DFT results

cubic diamond (C) by PBE+D3(BJ) -> computed band gap 4.15 eV [measured: band gap 5.5 eV (diamond, 300 K)]
intermetallic CoPt in Pm-3m, constrained to the CoTi lattice by DFT (PBE) -> computed band gap 0.00 eV [measured: unstrained CoPt (phase not stated): band gap 0 eV (metallic, no gap)]
HfGe2SiO8 in Cmmm by HSE06@PBE -> computed band gap 4.16 eV
Ba2ZrSnO6 in P4/mmm, +2.4% biaxial strain in the (110) plane by GW (G₀W₀@PBE) -> computed band gap 4.66 eV [measured: unstrained BaZr0.5Sn0.5O3 (alloy, Pm-3m): band gap 4.2 eV (UV-vis diffuse reflectance at room temperature)]
MgCdZnO3 (magnesium cadmium zinc oxide) in Imm2, uniaxially strained by +1.5% along [100] by DFT (PBE) -> computed band gap 0.79 eV
CuCdGaO3 (copper cadmium gallium oxide) in P3m1, at 4 GPa by r2SCAN meta-GGA -> computed band gap 0.00 eV
Sn3S5Se in Cm, +1.5% shear strain between [100] and [010] by PBE+D3 (remark: doubtful: the k-points may have missed a band edge, or a crossing of bands) -> computed band gap 1.01 eV
beta-quartz SiO2 by LAK -> computed band gap 5.94 eV [measured: SiO2 (phase not stated): band gap 9.0 eV (300 K)]
As2Te3, free-standing 2D crystal, both in-plane lattice constants changed by +1.6% by PBE0@PBE -> computed band gap 1.46 eV
InGaN2 (indium gallium nitride) in P-4m2, uniaxially strained by +1.5% along [001] by GW (G₀W₀@PBE) -> computed band gap 0.84 eV [measured: In0.5Ga0.5N (alloy, wurtzite, P63mc): band gap 1.75 eV (film, 295 K, optical absorption)]
HfS3 (hafnium sulfide), free-standing 2D crystal by DFT (PBEsol) -> computed band gap 0.94 eV
GaAlN2 in R-3m by HSE06 hybrid DFT -> computed band gap 3.73 eV
SnPBr in P3m1, at 2 GPa by rVV10 (remark: doubtful: the gap is so narrow that the bands may be crossed or inverted) -> computed band gap 0.06 eV
ScGa2N3 (scandium gallium nitride) in P3m1, constrained to the ScIn2N3 lattice by HSE06 hybrid DFT -> computed band gap 1.85 eV
LuTa3O9 in P21/m, -1.5% biaxial strain in the (100) plane by HSE06@PBE -> computed band gap 5.47 eV
CaGaGeH in P3m1 by DFT (PBE) -> computed band gap 0.46 eV